Simulation summary

Zn2Si2AsP3 in C2, monoclinic / mBEEF (remark: doubtful: the cell isn't fully relaxed) / mean atomic volume: 19.5 Å^3/atom
Co3Cu2Al8 in Cmmm, orthorhombic, substitutional iron on the cobalt site (8-fold site), 1 in every 6 substituted / DFT-r2SCAN / DOS within ~0.4 eV of E_F: 0.397 states/eV per atom
MgCr5Se8 in I-4m2, tetragonal, substitutional sulfur on the selenium site (next to 4 Cr), 1 in every 16 substituted / DFT-PBEsol / cell parameter a: 7.420 Å / c-axis length: 10.49 Å / average distance from the impurity site to the 4 nearest atoms: 2.406 Å / ΔV/V (per-atom volumes): -0.974 %
Ir2CoAl4 in R-3m, (0001) surface, 19.9 Å film / DFT-PBEsol / work function Φ: 4.49 eV
A15 Mo3Ir, substitutional hafnium on the molybdenum site, 8.33% Hf-doped / DFT-PBEsol (remark: doubtful) / DOS within ~0.4 eV of E_F: 1.079 states/eV per atom
PdNiSn in P21/m, monoclinic, (100) facet, 7.7 Å thin film / DFT-PBEsol / DOS within ~0.2 eV of E_F: 0.644 states/eV per atom
ScHf2NbO8 in C2, monoclinic, substitutional fluorine on the oxygen site (4-fold site), 1 in every 16 substituted / DFT (LDA) / total magnetic moment per cell: 1 Bohr magnetons / maximum atom-resolved spin moment: 0.603 Bohr magnetons
Sr2CdTeO6 in C2/m, monoclinic / DFT-r2SCAN / calculated bandgap energy: 2.52 eV; vs experiment: Sr2CdTeO6 (P21/c): band gap = 3.8 eV (powder, diffuse reflectance)
palmierite-type Ba3Nb2O8, substitutional zirconium on the barium site (4-fold site), 1 in every 6 substituted / DFT-PBEsol (remark: doubtful: the moment doesn't fit the electron count, so bands are partly filled on this k-mesh) / total magnetic moment per cell: 1 Bohr magnetons / maximum atom-resolved spin moment: 0.230 Bohr magnetons
CaLa4Ag5 in P4/mmm, tetragonal, neutral silver antisite on the calcium site, cell size N_atoms = 40 / DFT-r2SCAN / DOS within ~0.4 eV of E_F: 0.878 states/eV per atom
Sc2InAl2N5 in I4mm, tetragonal, substitutional zirconium on the scandium site (site 2 of 2), 1 in every 10 substituted / DFT-r2SCAN / cell parameter a: 3.132 Å / c-axis length: 21.77 Å / average distance from the impurity site to the 6 nearest atoms: 2.220 Å / ΔV/V (per-atom volumes): 0.518 %
SrCaAu2Ga2 in P-3m1, (11-20) surface, 4.6 Å film / DFT-PBEsol (remark: doubtful) / DOS within ~0.2 eV of E_F: 0.664 states/eV per atom
Mg2In9Sn in P4/mmm, neutral In vacancy (site 2 of 4), 24-atom cell, from the pure elements / PET-MAD-S 1.6 (machine-learned potential) / defect formation enthalpy ΔH_f: 0.39 eV
Fr2CrSe2 in Ibam, orthorhombic, substitutional bismuth on the chromium site, 1 in every 6 substituted / mBEEF (remark: doubtful: the average over energy may be far from the value at the Fermi level itself, and can even change the other way) / degree of spin polarisation around E_F: 97.49 %
La2Ni2GeSi in P4mm, tetragonal / DFT-HSE06 / DOS within ~0.4 eV of E_F: 0.517 states/eV per atom
ZrNbCo4 in F-43m, cubic / DFT-PBEsol / DOS within ~0.4 eV of E_F: 1.369 states/eV per atom / degree of spin polarisation around E_F: -7.46 % / maximum atom-resolved spin moment: 0.263 Bohr magnetons
LiYbPb in P-6m2, hexagonal, (11-20) facet, 9.7 Å thin film / DFT-r2SCAN / average nearest-neighbor distance ⟨d_NN⟩: 2.903 Å / slab thickness d between the centres of the outermost atoms: 8.123 Å / shortest nearest-neighbor distance: 2.753 Å
TaWMo3 in I4mm, tetragonal / DFT-r2SCAN / DOS within ~0.4 eV of E_F: 0.403 states/eV per atom
IrPtNi2Al4 in I4mm, tetragonal / DFT-r2SCAN / cell parameter a: 4.061 Å / c-axis length: 12.60 Å / mass per unit volume: 9.793 g/cm³ / average nearest-neighbor distance ⟨d_NN⟩: 2.535 Å / shortest nearest-neighbor distance: 2.521 Å
AgC4N3 in Ima2, Hf substituting for Ag, 1 in 4 / rVV10 / average distance from the impurity site to the 3 nearest atoms: 2.204 Å / ΔV/V (per-atom volumes): 5.306 %
Sr2YRh4Sb3 in P-4m2, tetragonal / HISS / DOS within ~0.4 eV of E_F: 0.438 states/eV per atom
FrAuSe in Cmcm, orthorhombic, (100) facet, 7.3 Å thin film / DFT-r2SCAN / calculated smallest direct gap: 2.089 eV
WFePt2 in I4/mmm, tetragonal / DFT-PBEsol / C12: 263.7 GPa / C13: 207.9 GPa / C33: 466.0 GPa / C44: 176.6 GPa / maximum atom-resolved spin moment: 2.198 Bohr magnetons / VRH Poisson's ratio: 0.289
Nb2V3Al in R-3m, rhombohedral / SCAN / DOS within ~0.4 eV of E_F: 1.056 states/eV per atom